{"formula": "ZrSiC2", "sg": "P63mc", "xc": "GGA-PBE", "calculated bandgap energy [eV]": 0.87}
{"formula": "ordered CdTe0.25Se0.75", "sg": "P-43m", "xc": "GGA-PBEsol", "calculated direct band gap [eV]": 0.408}
{"formula": "C5 Ta1 V4", "sg": "I4/mmm", "xc": "MACE-MPA-0 (machine-learned potential)", "Hill shear modulus [GPa]": 194.1, "polycrystalline Young's modulus (Hill) [GPa]": 485.0, "elastic constant C11 [GPa]": 585.4, "elastic constant C12 [GPa]": 258.2, "elastic constant C13 [GPa]": 136.1, "elastic constant C33 [GPa]": 672.2}
{"formula": "spinel Si3N4", "case": "at 6 GPa", "xc": "GGA-PBE", "remark": "doubtful", "hole eff. mass (directional harmonic avg.) [m_0]": 0.780}
{"formula": "Cl2 Cr1 P2 W1", "sg": "P-6m2", "xc": "MACE-MPA-0 (machine-learned potential)", "remark": "doubtful: it includes the strain energy of another functional's geometry", "ΔEf [eV atom⁻¹]": -0.06}
{"formula": "Zr2Ti3N5", "sg": "C2/m", "xc": "MACE-MPA-0 (machine-learned potential)", "ΔEf [eV atom⁻¹]": -1.71}
{"formula": "ordered Cd0.8Zn0.2Se0.8Te0.2", "sg": "R3m", "case": "-1% strain applied along the [0001] axis", "xc": "Stillinger-Weber (force field)", "atomic volume [Å³ per atom]": 27.5}
{"formula": "F7 K1 Ni3", "sg": "Imma", "xc": "PBE+U", "ΔEf [eV atom⁻¹]": -2.42}
{"formula": "Al1 B1 In2 N4", "sg": "I-42m", "xc": "mBJ", "calculated direct band gap [eV]": 1.683}
{"formula": "Al1 C2 W3", "sg": "P6_3/mmc", "case": "(0001)-plane biaxial strain: +2.25%, cell clamped out of plane", "xc": "MACE-MPA-0 (machine-learned potential)", "energy relative to the unstrained structure [meV per atom]": 20.06, "average in-plane stress (tensile positive) [GPa]": 10.89}
{"formula": "BaHfO2", "sg": "R3m", "xc": "WC", "calculated bandgap energy [eV]": 0.00}
{"formula": "Al7As6Sb", "sg": "I-4m2", "xc": "GFN1-xTB (tight binding)", "atomic volume [Å³ per atom]": 22.2}
{"formula": "ordered Mg0.5Cd0.25Zn0.25O", "sg": "Pm", "xc": "PBEsol+D3", "hole eff. mass (directional harmonic avg.) [m_0]": 0.810}
{"formula": "LiBO2", "sg": "P21/c", "case": "at 4 GPa", "xc": "GGA-PBEsol", "maximum distance from B to its first-shell neighbors [Å]": 1.408, "ΔV/V [%]": -9.788}
{"formula": "ZnSiO3", "sg": "Imm2", "case": "started as Imm2", "xc": "PBEsol+U", "CBM effective mass [m_0]": 0.35}
{"formula": "Ca1 O2 Pb1", "sg": "Pmma", "xc": "GGA-PBEsol", "calculated bandgap energy [eV]": 1.21}
{"formula": "ordered Mg0.2Zn0.8O", "sg": "C2/m", "xc": "r²SCAN", "wavenumber of the lowest-lying optical phonon at the Brillouin zone centre (negative if imaginary) [1/cm]": 126.9, "one-third of the trace of the high-frequency dielectric tensor": 4.343, "n∞ (orientational average)": 2.084}
{"formula": "GeSi2", "sg": "C2/m", "case": "-3% biaxial strain in the (001) plane", "xc": "GGA-PBEsol", "maximum distance from Ge to its first-shell neighbors [Å]": 2.414, "strain perpendicular to the (001) plane [%]": 2.037}
{"formula": "CdI2-type SnSe2", "case": "ε_biax = -2% in the (0001) plane", "xc": "PBE+D3(BJ)", "wavenumber of the lowest-lying optical phonon at the Brillouin zone centre (negative if imaginary) [1/cm]": 122.3}
{"formula": "Br2 Ni1", "sg": "R-3m", "case": "ε_biax = +2.4% in the (0001) plane", "expt.": "unstrained Br2 Ni1 (CdCl2 type, R-3m): ordered moment 2 μB (for Ni)", "xc": "vdW-DF-C09", "maximum site-projected spin moment [μ_B]": 1.363, "energy relative to the unstrained structure [meV per atom]": 8.377, "average in-plane stress (tensile positive) [GPa]": 2.396}
{"formula": "ordered Si1.5Ge0.5C", "sg": "P3m1", "case": "at 6 GPa", "xc": "GGA-PBEsol", "remark": "doubtful: the k-mesh, or the interpolation on it, may be too coarse", "cell length a [Å]": 3.010, "lattice constant c [Å]": 19.04, "average nearest-neighbor distance ⟨dNN⟩ [Å]": 2.019, "maximum distance from Si to its first-shell neighbors [Å]": 2.659}
{"formula": "ordered PbS0.5Se0.5", "sg": "Amm2", "xc": "SevenNet-l3i5 (machine-learned potential)", "remark": "doubtful: it includes the strain energy of another functional's geometry", "ΔEf [eV atom⁻¹]": -0.50}
{"formula": "Mo3 Nb1 S8", "sg": "P-6m2", "case": "-1.5% strain applied along the [0001] axis", "xc": "PBE+D3(BJ)", "mean density of states in a window of roughly ±0.4 eV centred on EF [states/eV per atom]": 0.190}
{"formula": "B1 Ga1 N1 P1", "sg": "P-6m2", "xc": "LDA", "remark": "doubtful", "mean density of states in a window of roughly ±0.2 eV centred on EF [states/eV per atom]": 0.223}
{"formula": "MgSiN2", "sg": "R3m", "expt.": "MgSiN2 (Pna21): smallest direct gap 6.35 eV (film, optical transmittance)", "xc": "GW (G₀W₀@PBE)", "calculated direct band gap [eV]": 2.987}
{"formula": "Ag1 O6 Sb1 Ti2", "sg": "R3", "case": "ε_biax = -2.25% in the (0001) plane", "xc": "GGA-PBEsol", "CBM effective mass [m_0]": 1.18}
{"formula": "Al2 Se2 Te2 Zn1", "sg": "C2", "xc": "SevenNet-l3i5 (machine-learned potential)", "atomic volume [Å³ per atom]": 28.5}
{"formula": "LaTiSO6", "sg": "P312", "xc": "GGA-PBEsol", "remark": "doubtful: it includes the strain energy of another functional's geometry", "ΔEf [eV atom⁻¹]": -2.28}
{"formula": "GeSnO4", "sg": "Cmmm", "case": "+1.5% uniaxial strain along [010]", "xc": "HSE06@PBE", "calculated direct band gap [eV]": 2.679}
{"formula": "spinel ZnIn2O4", "case": "+2% axial strain along [110] at fixed cross-section", "xc": "GGA-PBEsol", "CBM effective mass [m_0]": 0.17}
{"formula": "Ni1 Pt2 Si4 Ti1", "sg": "Pm", "xc": "SCAN", "mean density of states in a window of roughly ±0.2 eV centred on EF [states/eV per atom]": 0.508}
{"formula": "Li1 O2 V1", "sg": "P4/mmm", "xc": "LAK", "remark": "not the ground state; doubtful", "atomic volume [Å³ per atom]": 8.8}